| Crystal | Space group | System | Functional | Calculated minimum direct band gap [eV] | observed |
|---|---|---|---|---|---|
| 2H beta-CuCNS | - | (10-10) plane strained biaxially by -1% | SCAN0 | 4.411 | CuCNS (rhombohedral beta-CuCNS, R3m): smallest direct gap 3.84 eV (film, UV-vis absorption) |
| MgHgSn2P4 | I-4, tetragonal | - | HSE06 | 1.316 | - |
| Y2CN2O2 | P-3m1, trigonal | (0001) plane strained biaxially by +1.5% | HSE06 | 5.039 | - |
| Ruddlesden-Popper Ba2SnO4 | I4/mmm | - | evGW0@r2SCAN | 5.263 | - |
| Ca2TlInBr5Cl | P1, triclinic | - | DD-RSH-CAM | 5.343 | - |
| KInC2O6 | R-3, rhombohedral | - | GW (G0W0@HSE06) | 7.820 | - |
| In2Ga2PSb3 | Cm | at 4.5 GPa | LDA | 0.365 | - |
| NaK2OCl | P4/mbm, tetragonal | - | DSH | 4.936 | - |